DFT results

formula	space group	case	method	remark	result	observed
In₅Bi₃	I4/mcm	under 2 GPa	DFT (r2SCAN)	-	a 8.324 Å; c-axis length 12.82 Å; ρ_calc 8.983 g/cm³; average distance from each atom to its closest neighbor 3.165 Å; shortest In–X distance (X in the first shell) 3.144 Å; distance from In to its farthest first-shell neighbor 3.839 Å	In5Bi3 (tetragonal, I4/mcm) at ambient pressure: a = 8.544, c = 12.68 Å
WSnSe₄	Pmn2₁	-	rev-vdW-DF2	-	a 3.586 Å; unit-cell parameter b 6.924 Å; c-axis length 11.86 Å; ρ_calc 6.974 g/cm³; average distance from each atom to its closest neighbor 2.553 Å; shortest Sn–X distance (X in the first shell) 2.715 Å	-
In₂GaAl₃N₆	P3m1	under 2.5 GPa	DFT (PBE)	-	a 3.264 Å; c-axis length 16.08 Å; ρ_calc 5.199 g/cm³; average distance from each atom to its closest neighbor 1.940 Å; shortest Ga–X distance (X in the first shell) 1.936 Å; distance from Ga to its farthest first-shell neighbor 1.988 Å	-
InGaPAs	P3m1	at 1 GPa	DFT (PBEsol)	-	a 4.034 Å; c-axis length 6.715 Å; ρ_calc 5.095 g/cm³; average distance from each atom to its closest neighbor 2.459 Å; shortest P–X distance (X in the first shell) 2.432 Å; distance from P to its farthest first-shell neighbor 2.535 Å	-
Bi₆TeSe₅	P3m1	(0001) biaxial strain, ε = +2%	PBE+D3(BJ)	-	a 4.338 Å; c-axis length 22.32 Å; ρ_calc 8.109 g/cm³; average distance from each atom to its closest neighbor 2.983 Å; shortest Te–X distance (X in the first shell) 3.068 Å; distance from Te to its farthest first-shell neighbor 3.068 Å	-
KScNb₂O₆	P4/mmm	under 10 GPa	DFT (PBE)	-	a 3.949 Å; c-axis length 7.819 Å; ρ_calc 4.983 g/cm³; average distance from each atom to its closest neighbor 2.113 Å; shortest Sc–X distance (X in the first shell) 2.641 Å; distance from Sc to its farthest first-shell neighbor 2.792 Å	-
H	Cmmm	-	r²SCAN+D3(BJ)	doubtful	a 3.261 Å; unit-cell parameter b 5.363 Å; c-axis length 3.109 Å	-
Mg₅Zn₂O₇	I4/mmm	+1.2% uniaxial deformation along [001]	DFT (PBE)	-	a 3.015 Å; c-axis length 30.25 Å; ρ_calc 4.400 g/cm³; average distance from each atom to its closest neighbor 2.131 Å; shortest Mg–X distance (X in the first shell) 2.128 Å; distance from Mg to its farthest first-shell neighbor 2.157 Å	-
β-LiAl	-	under 12 GPa	DFT (r2SCAN)	-	a 5.983 Å; ρ_calc 2.104 g/cm³; average distance from each atom to its closest neighbor 2.591 Å; shortest Al–X distance (X in the first shell) 2.591 Å; distance from Al to its farthest first-shell neighbor 2.591 Å; relative change in volume ΔV/V0 -15.51 %	LiAl (δ, cubic, Fd-3m) at ambient pressure: density = 1.725 g/cm³; LiAl (δ, cubic, Fd-3m) at ambient pressure: a = 6.37 Å
Ta₂NbCo₉	P3̄m1	under 7.5 GPa	DFT (r2SCAN)	-	a 5.048 Å; c-axis length 6.184 Å; ρ_calc 11.99 g/cm³; average distance from each atom to its closest neighbor 2.523 Å; shortest Nb–X distance (X in the first shell) 2.522 Å; distance from Nb to its farthest first-shell neighbor 2.524 Å	-
SrCeNiO₄	I4mm	-	DFT (PBE)	-	a 3.799 Å; c-axis length 12.72 Å; ρ_calc 6.338 g/cm³; average distance from each atom to its closest neighbor 2.062 Å	-
NiCu₂Zn	P4/mmm	(001) biaxial strain, ε = -1%	DFT (PBEsol)	-	a 3.507 Å; c-axis length 3.689 Å; ρ_calc 9.194 g/cm³; average distance from each atom to its closest neighbor 2.480 Å; shortest Cu–X distance (X in the first shell) 2.480 Å; distance from Cu to its farthest first-shell neighbor 2.545 Å	unstrained NiCu2Zn (P4/mmm): a = 3.635, c = 3.635 Å (diffraction)